Th3SiC (Cmcm, #63)
functional: DFT (r2SCAN)
ρ: 10.12 g/cm3
E_hull (compound itself excluded from the hull): 31 meV atom⁻¹
crystal binding energy relative to isolated atoms: 6.51 eV atom⁻¹
DOS(EF): 0.65 per eV per atom

TiO(C4O4) (P4)
functional: r²SCAN+rVV10
lowest optic-mode frequency ω_opt,min: 156 cm-1
highest optical phonon frequency for q → 0 including the nonanalytic term: 1852 cm-1
combined spectral width of the hyperbolic regions: 570 cm-1
lowest polar phonon frequency: 200 cm-1

LaOs2Ge2 (I4/mmm, #139)
functional: r²SCAN+rVV10
magnetization M: 0.00 μ_B/atom

magnesium dibromide (P-3m1, #164), gap: HSE06
functional: the Bethe-Salpeter equation (on r²SCAN's bands)
S1 exciton binding energy (BSE): 0.399 eV
energy offset ΔE of the lowest optically bright exciton from the lowest singlet state: 0.000 meV
total oscillator strength of the lowest bright exciton: 1.18 per nm³
lowest bright exciton oscillator strength for optimally polarised light: 3.5 per nm³
exciton singlet–triplet splitting: 110.3 meV

L12 VRh3
functional: DFT (r2SCAN)
ΔHf: -0.41 eV atom⁻¹

spinel ZnCr2Se4
functional: PBE+U, of the electrons alone, at long wavelengths
optical anisotropy Δn: 0.000
RI: 3.425

NaAuSe (Pmma, #51)
functional: DFT (r2SCAN)
average volume per atom: 26.0 Å^3/atom

CdMoTeO6 (P-421m)
functional: r²SCAN+rVV10
average volume per atom: 13.8 Å^3/atom
lab value: volume 14.07 Å³/atom (293 K, diffraction)

RbGeCl2F (Cm, #8)
functional: DFT (r2SCAN)
electronic part of the relative permittivity (εel): 3.04

ordered LiI0.5Br0.5 (P4/nmm, #129)
functional: r²SCAN+D4
magnetization M: 0.00 μ_B/atom

BaCa7Br8F8 (Pmm2, #25)
functional: vdW-DF3-opt2
average volume per atom: 20.4 Å^3/atom

BaC4O4 (I4/mcm)
functional: r²SCAN+rVV10
calculated direct gap Eg^dir: 3.11 eV